Calculated properties

holmium titanate [Fd-3m] | r2SCAN | ΔHf -3.7 eV atom⁻¹
Cu2BeSiTe4 [I-42m], (101) surface plane | r2SCAN | specific surface energy 0.4 J/m^2
NaLi6Cu6 [Immm] | r2SCAN | ratio of the second-largest to the largest principal plasma energy 0.98 | α_sol (flat surface) 24 % | plasmonic figure of merit −ε′/ε″ at 1064 nm 1.89 | optical reflectivity at a wavelength of 1064 nm 83 % | difference in %R between polarizations (λ = 1064 nm) 15 points
Ag2ZnGeTe4 [I-4] | r2SCAN | incompressibility 46 GPa
Sr3CaMn2FeO10 [I4mm] | r2SCAN (remark: the magnetic order is undecided) | maximum local moment m_max 2.99 Bohr magnetons | saturation magnetisation μ_0M_s 0.14 T | abs(P(EF)) 2 % | min(E_non-FM) − EFM -4 meV per magnetic atom
lithium strontium orthosilicate [I-42m] | r2SCAN | rigidity modulus 56 GPa | E 142 GPa
YPt5Al2 intermetallic [I4/mmm] | r²SCAN, from the Fermi surface | average plasma frequency ωp 4.10 eV
ScCr(BO3)2 [R-3] | HSE06, on the structure from r²SCAN | ε_inf 3.70
ordered Sc0.25Ga0.75N [Cm] | r2SCAN | piezoelectric d coefficient for hydrostatic loading 0.6 pC/N | max. piezoelectric shear coefficient d_shear 8.3 pC/N | k²_max (thickness-shear mode) 5.2 %
indium aluminum nitride (In2AlN3) [Cmc21] | an optimally tuned hybrid (PBE-based, with a spin-orbit correction) | calculated optimally tuned hybrid-functional separation between the lowest direct gap and the fundamental gap 0.00 eV
barium nickel ruthenium oxide (Ba2NiRuO6) [P63/mmc] | r2SCAN | rigidity modulus 60 GPa | E 153 GPa
MgZn2Se3 [Cc] | Boltzmann equation in the hybrid HSE06 | lattice thermal conductivity anisotropy κ_max/κ_min at 300 K (HSE06) 1.14 | phonon thermal conductivity κph at 300 K in the direction of poorest heat conduction, calculated with HSE06 10.69 W/m·K | mode-averaged phonon linewidth normalized by frequency at 300 K with the HSE06 hybrid functional 0.8 % | average κL at 300 K (HSE06, BTE) 11.41 W/m·K [expt.: MgZn2Se3 (alloy, P63mc): thermal conductivity = 2.287 W/(m K) (295 K, photopyroelectric calorimetry)]
AsTe [Fm-3m] | r2SCAN | rigidity modulus 23 GPa | E 62 GPa
chalcopyrite silver aluminum sulfide | Boltzmann equation in r²SCAN | off-diagonal share of the lattice thermal conductivity at 300 K from r2SCAN Boltzmann transport 14.80 % | κL anisotropy (max/min) at 300 K from the r²SCAN phonon BTE 1.10 | worst-direction phonon thermal conductivity kph at 300 K (Boltzmann transport, r2SCAN) 1.09 W/m·K | average relative linewidth ⟨Γ/ω⟩ at 300 K from the r2SCAN phonon Boltzmann equation 4.22 % | r2SCAN direction-averaged lattice thermal conductivity κL at 300 K 1.16 W/m·K
Ag2BeSiS4 [I-4] | r2SCAN | incompressibility 74 GPa
Y5AlTe4 [I4/m] | r²SCAN+rVV10 | magnetic moment 0.0 Bohr magnetons per atom